Simulation summary

| compound | space group | case | functional | remark | net magnetic moment [μB per atom] | experiment |
|---|---|---|---|---|---|---|
| VHfSi$_{2}$O$_{7}$ | C2 | at 1.5 GPa | HISS | - | 0.3 | - |
| SrCuO6I | P312 | +0.75% uniaxial strain along [1-100] | PBEsol+SOC | - | 0.2 | - |
| FeBiO$_{3}$ | R$\bar{3}$c | - | PBEsol+SOC | - | 0.8 | FeBiO3 (perovskite): saturation moment per atom = 0.01 μB (in a saturating field, 5 K, weak ferromagnetism of canted antiferromagnet, epitaxial film, SQUID magnetometry) |
| L12-ordered PtFe$_{3}$ | - | +1.2% biaxial strain in the (110) plane | TM | - | 2.2 | unstrained Fe0.75Pt0.25 (Pm-3m): saturation moment per atom = 2.15 μB |
| SnMn$_{2}$S$_{4}$ | Cmmm | +1.5% shear strain between [010] and [100] | r2SCAN | - | 0.0 | - |
| CrTiAs2 | P-3m1 | on the lattice of CrHfAs2 | r2SCAN+rVV10 | - | 0.0 | - |
| Ni$_{2}$Pd$_{3}$Mg | P$\bar{3}$m1 | - | r2SCAN+rVV10 | - | 0.4 | - |
| VCuCdO$_{4}$ | Cm | - | PBEsol | - | 0.0 | - |
| NaNiO2 | P21/c | - | PBEsol+SOC | - | 0.2 | - |
| Pd$_{5}$V | Cmmm | - | rev-vdW-DF2 | - | 0.1 | - |
| CuFe$_{2}$V | I$\bar{4}$m2 | on the lattice of VCuPd2 | vdW-DF-cx | doubtful | 0.7 | - |
| FeCaSrBaO$_{6}$ | F$\bar{4}$3m | - | vdW-DF-cx | - | 0.4 | - |
| NiPt$_{4}$Co | P4/mmm | +1.5% uniaxial strain along [100] | PBEsol | - | 0.7 | - |
| Ce2O2Te | P-3m1 | - | LDA | - | 0.4 | - |
| KGdO$_{2}$ | R$\bar{3}$m | - | r2SCAN | - | 1.8 | - |
| CrCdF$_{6}$ | R$\bar{3}$ | on the lattice of ZnCrF6 | HSE06 | - | 0.2 | - |
| ZnFe$_{2}$Au | P4/mmm | - | PBEsol | - | 1.2 | - |
| HfMnO$_{3}$ | R$\bar{3}$ | on the lattice of MnPtO3 | mBEEF | - | 0.0 | - |
| Al$_{2}$Co$_{3}$V | P4/mmm | on the lattice of ZrCo3Al2 | LDA | - | 0.1 | - |
| CoPt3 | Pm-3m | - | TM | - | 0.7 | saturation moment per atom = 0.61 μB |
| Cd2MnO3 | P63mc | - | HISS | not the ground state | 0.8 | - |
| Ga$_{2}$Ti$_{4}$VTa | I4/mmm | -2% biaxial strain in the (001) plane | PBEsol | - | 0.1 | - |
| Mn$_{6}$Co$_{3}$MgO$_{16}$ | P3m1 | - | BEEF-vdW | not the ground state | 0.9 | - |
| L21 InPd$_{2}$Gd | - | +1% biaxial strain in the (001) plane | optB88-vdW+U | - | 1.8 | - |
| FeEu$_{2}$H$_{6}$ | Fm$\bar{3}$m | -1% biaxial strain in the (001) plane | N12 | - | 1.6 | - |
| V$_{2}$CuO$_{6}$ | P$\bar{1}$ | -0.5% uniaxial strain along [001] | SCAN+rVV10 | - | 0.1 | - |
| Ni$_{2}$Ag$_{4}$Ti$_{2}$B | I4/mmm | - | HISS | - | 0.5 | - |
| Co4Ti3Fe | Im-3m | on the lattice of Co4Mn3Fe | LDA | - | 0.4 | - |
| InMoO$_{4}$ | Cmmm | - | PBEsol | - | 0.2 | - |
| AuRh$_{2}$Co | I$\bar{4}$m2 | - | PBEsol+SOC | - | 0.8 | - |
| anti-ThCr2Si2-type BiGd$_{2}$O$_{2}$ | - | +2% biaxial strain in the (001) plane, other dimensions held | SCAN+rVV10 | - | 2.8 | - |
| MnNiPdO6 | P312 | - | PBEsol | - | 0.3 | - |